DFT results

Task: estimate the LDA result for fcc Ni.
Answer: C12 208.9 GPa, C44 159.6 GPa and highest spin magnetic moment among all atomic sites 0.643 μB
As measured, it has a C12 of 151 GPa, a C44 of 124 GPa (298 K) and an ordered moment of 0.62 μB (for Ni, neutron scattering).